First-principles data

Task: estimate the HSE06@PBE result for Cd3MgS4 in P21/m.
Answer: computed band gap Eg 1.5 eV

Q: What does HSE06@PBE give for the (111) facet of fluorite cadmium(II) fluoride in Fm-3m (12.5 Å thin film)?
A: The computed band gap Eg is 5.2 eV.
In the lab, bulk CdF2 (Fm-3m) shows a band gap of 8.0 eV (approximate value).

Task: estimate the PBE0@PBE result for an isolated sheet of GaIn5Se6.
Answer: computed band gap Eg 3.1 eV

Q: What does LDA (VWN) give for an isolated sheet of tetradymite-type Sb2SeTe2 (1 monolayer)?
A: The computed band gap Eg is 0.6 eV.
In the lab, bulk Sb2SeTe2 (R-3m) shows a band gap of 0.34 eV (296 K, optical transmission).

Task: estimate the DFT-PBE result for BiGeSbTe4 in P2.
Answer: computed band gap Eg 0.0 eV
In experiments on BiGeSbTe4 (trigonal, R-3m), the band gap is 0.2 eV.

Q: What does DFT-r2SCAN give for phenacite-type germanium(IV) nitride?
A: The computed band gap Eg is 2.4 eV.

Q: What does DFT-PBE give for an isolated sheet of CuI6Ni2 in C2/m (N = 2 layers) (remark: not the ground state)?
A: The computed band gap Eg is 0.0 eV.

Q: What does PBE0@PBE give for the (110) facet of zinc-blende cadmium telluride in F-43m (7.0 Å thin film)?
A: The computed band gap Eg is 2.8 eV.
In experiments on bulk CdTe (F-43m), the band gap is 1.45 eV (298 K).